Computed values

Crystal & Symmetry & Theory & Cell volume per atom [Å3/atom] & experimental value \\
\hline
K4Zr5O12 & P-3m1, No. 164 & r2SCAN+rVV10 & 14.5 & volume 14.58 Å³/atom (diffraction) \\
Al32BiSb15P16 & I-4, No. 82 & HSEsol & 24.1 & - \\
LaNi2Si2 & I4/mmm, No. 139 & r2SCAN & 16.3 & - \\
Ba3La3Cu6O14 & Fmm2, No. 42 & r2SCAN+rVV10 & 13.4 & - \\
Ti2ZnC & P63/mmc & r2SCAN & 13.7 & - \\
Mn3Al9Sn & P63/mmc, No. 194 & r2SCAN & 15.6 & - \\
HfRhGa2 & Cmcm & r2SCAN & 16.2 & - \\
SrRh3Ga2 & P6/mmm, No. 191 & r2SCAN & 17.6 & - \\